Computed values

Calculations on Ta2ZnC in P63/mmc with DFT (r2SCAN) yield a mass density of 12.82 g/cc, a cohesion energy of 6.70 eV/atom and an electronic density of states at the Fermi level N(EF) of 0.231 per eV per atom. Calculations on O3-NaCoO2 in R-3m with DFT (r2SCAN) yield a highest Γ-point phonon frequency without LO–TO splitting of 600 cm⁻¹, a ν (strongest IR line) of 548 cm⁻¹, a fraction of the total IR intensity in the strongest line of 80 %, an IR intensity of the strongest mode of 1230 km/mol per formula unit and a ΣI_IR/V (all modes) of 41.29 km/mol per Å³. Experiment gives it a highest zone-centre phonon of 586 cm⁻¹ (powder, Raman scattering). With hybrid DFT (HSE06), we obtain for LaBi(BO3)2 in P1 a calculated bandgap of 4.57 eV. With DFT (r2SCAN), we obtain for BaInGe in P3m1 a magnetic moment per atom of 0.00 μB/atom. Calculations on Rb2TlIBr2 in P-3m1 with DFT (PBEsol) yield a magnetic moment per atom of 0.00 μB/atom. With hybrid DFT (HSE06), we obtain for vacancy-ordered double perovskite Rb2PtBr6 in Fm-3m a calculated bandgap of 2.21 eV. Calculations on KYO2 in P63/mmc (carriers: electrons) with HSE06 with spin-orbit coupling where it matters yield an electron effective mass m* of 0.61 m0. With DFT (r2SCAN), we obtain for ScIrGe in Ima2 a magnetic moment per atom of 0.00 μB/atom. Calculations on double perovskite Ca2ScTaO6 with DFT (r2SCAN) yield a magnetic moment per atom of 0.00 μB/atom. With DFT (r2SCAN), we obtain for LiZr2Te3 in R3m a mass density of 6.41 g/cc, a cohesion energy of 4.37 eV/atom and an electronic density of states at the Fermi level N(EF) of 0.568 per eV per atom. Calculations on Rb2NaLuF6 in Fm-3m with hybrid DFT (HSE06) yield a calculated Eg (direct) of 8.65 eV. Calculations on AgGaCl5 in I-4 with r²SCAN+rVV10 yield a lowest plasma energy Ep over electric-field directions of 0.20 eV, a total solar absorptance of a smooth, flat surface of 73 %, a localised surface plasmon Q factor (−ε1/ε2) for 633 nm light of 0.00, a reflectivity R(λ = 633 nm) of 31 % and a difference in %R between polarizations (λ = 633 nm) of 57 points. Calculations on KZnAs in P63/mmc with DFT (r2SCAN) yield a highest Γ-point phonon frequency without LO–TO splitting of 241 cm⁻¹, a wavenumber of the most intense Raman band of 241 cm⁻¹, a differential Raman cross-section per unit volume of the most intense peak above 50 cm⁻¹ of 8349.7 10⁻⁹ per cm and steradian, a total Raman efficiency S_tot for shifts above 50 cm⁻¹ without LO lines of 8349.7 10⁻⁹ per cm and steradian and an area of the most intense Raman band as a percentage of the total spectral area of 100 %. With r²SCAN, from the Fermi surface, we obtain for ScFeGa4Si in P4/mmm an average plasma frequency ωp of 3.81 eV. With DFT (PBE), we obtain for Sc6IrSb2 in P-62m a ΔHf of -0.79 eV/atom. With DFT (r2SCAN), we obtain for Ca2Pd3Au in R-3m a mass density of 8.53 g/cc, a decomposition energy (negative if stable) of -14 meV/atom, a cohesion energy of 4.06 eV/atom and an electronic density of states at the Fermi level N(EF) of 0.39 per eV per atom. Calculations on V2H (divanadium hydride) in P-4m2 with DFT (r2SCAN) yield a ΔHf of -0.15 eV/atom. With r²SCAN+rVV10, we obtain for Mg5Hg4Sb in P4/mmm a mean atomic volume of 20.9 Å³ per atom. With DFT (r2SCAN), we obtain for ZrTiGe in I4/mmm a maximum on-site magnetic moment of 0.76 μB, a μ0M of 0.00 T, a modulus of the electron spin polarization P(EF) of 0.0 % and a magnetic energy difference ΔE = E_other − EFM (lowest-energy other order) of -9 meV per magnetic atom. With DFT (r2SCAN), we obtain for Ta2WH2 in I4/mmm a magnetic moment per atom of 0.00 μB/atom. With DFT (r2SCAN), we obtain for CaRuAsF in P4/nmm a mass density of 5.88 g/cc, a decomposition energy (negative if stable) of -21 meV/atom, a cohesion energy of 5.10 eV/atom and an electronic density of states at the Fermi level N(EF) of 0.22 per eV per atom. With DFT (r2SCAN), we obtain for Rb4Ta3SbO12 in R-3m (remark: without LO-TO splitting) a highest phonon wavenumber at q = 0 (without LO–TO splitting) of 853 cm⁻¹. With r²SCAN+rVV10, we obtain for RaLaAgCl6 in P-6 a mean atomic volume of 26.4 Å³ per atom. With DFT (r2SCAN), we obtain for Zn2P2S6 (zinc phosphorus trisulfide) in C2/m a calculated bandgap of 2.49 eV. When it is measured, the optical gap is 3.4 eV. Calculations on KAlTe2 in I-42d with G0W0 from r²SCAN yield a min. Eg^dir (G0W0, r2SCAN start) of 3.59 eV and a difference between the direct and fundamental band gaps (G0W0 from r2SCAN) of 0.00 eV. Calculations on CsMgTaO4 in Pna21 with hybrid DFT (HSE06) yield a calculated Eg (direct) of 5.82 eV. Calculations on Tl3SbTe3 in R3m with r²SCAN+rVV10 yield a lowest optical phonon frequency at Γ of -12 cm⁻¹ and a wavenumber of the highest vibrational mode at the Brillouin zone center with TO–LO splitting of 170 cm⁻¹. Calculations on Sc2WO6 in P21212 with DFT (r2SCAN) yield a mass density of 5.81 g/cc, a decomposition energy (negative if stable) of 6 meV/atom and a cohesion energy of 6.88 eV/atom. With Boltzmann equation in PET-MAD, on a structure that the potential relaxed and DFT didn't, we obtain for SrPt3Se4 in P4/m (temperature: 300) a ratio of coherences' conductivity κC to total lattice thermal conductivity at 300 K (Boltzmann equation, machine-learned force field) of 1 %, a Γ_4ph/Γ_total of heat-carrying modes (300 K, BTE, ML potential) of 9 % and a mean free path above which phonons carry half of the heat at 300 K (Boltzmann transport, machine-learned potential) of 33.6 nm. With r²SCAN+rVV10, we obtain for Rb3BN2 in Pnnm a magnetic moment per atom of 0.00 μB/atom. With r²SCAN+rVV10, we obtain for TlNbI6 in R-3 a ΔHf of -0.53 eV/atom. With DFT (r2SCAN), we obtain for ZnGeClF3 in Pmn21 an electronic dielectric constant of 2.63.